Within MACE-MPA-0 (machine-learned potential), an iridium dopant on a titanium site (Ir_Ti) (3-fold site) in Ti8C5 (R-3m) (1 in every 16 substituted) is found to have a substitution energy of 0.65 eV.
A lithium dopant on a gold site (Li_Au) in A15 V3Au (1 in every 8 substituted) was studied in r²SCAN, where its lattice constant a equals 4.823 Å, its mean distance from the doped site to its 12 nearest neighbours equals 2.615 Å and its change in volume per atom equals -1.069 %.
Within LDA, a bromine dopant on a germanium site (Br_Ge) in cubic Mg2Ge (1 in every 16 substituted) is found to have a substitution energy of 0.74 eV.
Within SCAN+rVV10, a neutral vacant iridium site (Va_Ir) (8-fold site) in Ir2Ni3Cu3Al8 (P4mm) (32-atom host supercell) is found to have a density of states within about 0.4 eV of the Fermi level of 0.300 states/eV per atom.
the La2ZnSi(010) surface (P21/m) (d_slab = 6.2 Å) was studied in r²SCAN, where its surface energy equals 0.99 J/m².
Within GGA-PBEsol, the Ta4NbIr5(101) surface (P4/mmm) (d_slab = 11.3 Å) is found to have a work function of 4.38 eV.
Within MACE-MPA-0 (machine-learned potential), Ti6WO12 (R-3) is found to have a volume of 10.7 Å³ per atom.
The (11-20) surface of CsCaSbCl6 (P312) (3.5 Å film) was studied in PBEsol+D3(BJ) (remark: doubtful: it includes the strain energy of another functional's geometry), where its surface energy equals 0.35 J/m².
Neutral argon in an interstitial position (Ar_i) in HgCrF6 (R-3) (32-atom host supercell) was studied in GW (G₀W₀@r2SCAN), where its calculated gap between filled and empty levels equals 2.623 eV.
Within GGA-PBEsol, the FePt3Ga(010) surface (C2/c) (d_slab = 21.7 Å) is found to have a work function of 5.33 eV.
the MgBeSe2(010) surface (Cm) (d_slab = 5.8 Å) was studied in HSE, where its calculated band gap equals 3.30 eV.
Within HSE12s, the NiCu3(001) surface (Pmmn) (d_slab = 8.6 Å) is found to have a work function of 4.62 eV.
Within mBJ, Mg2Ag4SnGeSe8 (C2) is found to have an onset of strong absorption (10 per μm) of 2.102 eV, a reflectance at 589 nm of 26.79 %, a refractive index at 589 nm of 3.064, an extinction coefficient at 589 nm of 0.474, a refractive index at 193 nm of 2.251 and an extinction coefficient at 193 nm of 1.650.
Within r²SCAN, ScNbCo2 (P4/mmm) is found to have a density of states within about 0.2 eV of the Fermi level of 0.553 states/eV per atom, a mean Fermi velocity of 3.204 10⁵ m/s, a spin polarisation near the Fermi level of 67.95 % and a largest spin moment on one atom of 1.348 μB.
the Sr2Pt2Al3(100) surface (C2/m) (d_slab = 9.7 Å) was studied in SOGGA (remark: doubtful: it includes the strain energy of another functional's geometry), where its surface energy equals 1.17 J/m².
A (110) film of Sc4RhGa3 (≈9-Å-thick layer) was studied in r²SCAN, where its work function equals 3.90 eV.
The (100) surface of In3NSb2 (I-4m2) (6.3 Å film) was studied in r2SCAN+D3(BJ)-ATM, where its surface energy equals 0.53 J/m².
Within HSE, a nickel dopant on a niobium site (Ni_Nb) in CuAu-type NbIr (1 in every 16 substituted) (remark: doubtful) is found to have a substitution energy of 0.19 eV.
A (010) film of Ca2Pt2Cd (ca. 9 Å thick, outermost platinum exchanged for gold) was studied in r²SCAN, where its work function equals 3.89 eV.
CdZnGeO4 (Imma) was studied in AM05, where its calculated widest gap near the Fermi level equals 0.871 eV and its calculated gap between filled and empty levels equals 0.871 eV.
The (10-10) surface of TiPd2In (P63/mmc) (3.8 Å film) was studied in r2SCAN+SOC (remark: doubtful: it includes the strain energy of another functional's geometry), where its surface energy equals 1.77 J/m².
Within BLYP, Y4CSeS2 (P2/m) is found to have a density of states within about 0.4 eV of the Fermi level of 0.300 states/eV per atom.
scheelite-type CaMoO4 (I41/a) was studied in B3PW91, where its calculated widest gap near the Fermi level equals 5.159 eV and its calculated gap between filled and empty levels equals 5.159 eV. Measurements on it find a band gap of 3.79 eV (tetragonal scheelite, powder, UV-vis diffuse reflectance).
Within r2SCAN+rVV10, the Cs2NaCrF6(110) surface (Fm-3m) (d_slab = 6.1 Å) is found to have a surface energy of 0.54 J/m².